{"compound": "Ru2SrBaO6", "space_group": "Imm2", "system": "+2.4% isotropic strain within the (001) plane", "method": "TPSS", "DOS near EF (about ±0.2 eV) [states/eV per atom]": 0.312, "spin polarization near the Fermi level [%]": -69.53, "max. atomic spin moment ms [Bohr magnetons]": 1.363}
{"compound": "defect chalcopyrite Ga2ZnSe4", "system": "-1% isotropic strain within the (001) plane", "method": "PET-OMat-S (machine-learned potential)", "E(ε) − E(0) [meV/atom]": 0.884, "average in-plane stress (σxx + σyy)/2 (tensile > 0) [GPa]": -0.568}
{"compound": "Sn2Cu3Ag3", "space_group": "Pm", "system": "+3% isotropic strain within the (001) plane", "method": "MACE-MPA-0 (machine-learned potential)", "E(ε) − E(0) [meV/atom]": 9.751, "average in-plane stress (σxx + σyy)/2 (tensile > 0) [GPa]": 2.956}
{"compound": "GdGa2AlO6", "space_group": "R3", "system": "on the lattice of InGa2AlO6", "method": "DFT-PBEsol", "CBM effective mass [m_e]": 0.37}
{"compound": "PtHfSi", "space_group": "F-43m", "method": "DFT (r2SCAN)", "CBM effective mass [m_e]": 1.04}
{"compound": "SiGe7", "space_group": "P-43m", "system": "+1.6% biaxial strain in the (111) plane, other dimensions held", "method": "DFT-PBEsol", "average nearest-neighbor distance [Å]": 2.454, "minimum first-shell coordination distance d_min of Ge [Å]": 2.434, "first-shell Ge bond distance (max.) [Å]": 2.487}
{"compound": "GaSc3O6", "space_group": "R32", "system": "R32 ordered phase, 50% dissimilar pairs", "method": "SevenNet-0 (machine-learned potential)", "ΔHf [eV/atom]": -3.1}
{"compound": "natroxalate (NaCO2)", "system": "-0.5% [010] uniaxial strain", "method": "HSE06@PBE", "calculated energy band gap [eV]": 5.3}
{"compound": "CrCuO2", "space_group": "C2/m", "method": "DFT (r2SCAN)", "directional harmonic mean hole mass ⟨1/mh*⟩⁻¹ [m_e]": 1.537, "max. atomic spin moment ms [Bohr magnetons]": 2.808, "experiment": "CrCuO2 (R-3m): ordered moment = 2.8 μB (single crystal, for Cr, 5 K, neutron diffraction)"}
{"compound": "LuCoIn4", "space_group": "P2/m", "method": "DFT-PBE", "a-axis length [Å]": 4.411, "cell length b [Å]": 4.466, "c [Å]": 14.06, "β (conventional cell) [°]": 98.60}
{"compound": "ordered Ga0.75Al0.25N", "space_group": "Amm2", "method": "DFT-PBEsol", "a-axis length [Å]": 3.160, "cell length b [Å]": 6.319, "c [Å]": 8.927, "volumetric mass density [g/cm3]": 5.444, "average nearest-neighbor distance [Å]": 1.918}
{"compound": "alpha-quartz GeO2", "system": "ε_biax = +2.4% in the (0001) plane, all other strains zero", "method": "PET-OMat-S (machine-learned potential)", "E(ε) − E(0) [meV/atom]": 4.049, "average in-plane stress (σxx + σyy)/2 (tensile > 0) [GPa]": 1.816}
{"compound": "MnHoBO4", "space_group": "Pmc21", "method": "PBE+U", "cell volume per atom [Å³ per atom]": 12}
{"compound": "Sr2OBr2", "space_group": "Cmmm", "method": "DFT-PBE", "CBM effective mass [m_e]": 0.33}
{"compound": "Ni", "space_group": "Fm-3m", "method": "PW91", "B0 [GPa]": 197, "experiment": "bulk modulus = 186 GPa"}
{"compound": "Zn2Ge3Pb3O8", "space_group": "P4mm", "method": "DFT (LDA)", "remark": "doubtful: the gap is so narrow that the bands may be inverted", "directional harmonic mean hole mass ⟨1/mh*⟩⁻¹ [m_e]": 0.732}